Simulation summary

B2 LuIr / GGA-PBEsol / cell volume per atom: 18.2 Å³/atom [experiment: volume = 18.50 Å³/atom (diffraction)]
CdZnSSe (R3m) / MS2 / cell volume per atom: 23.9 Å³/atom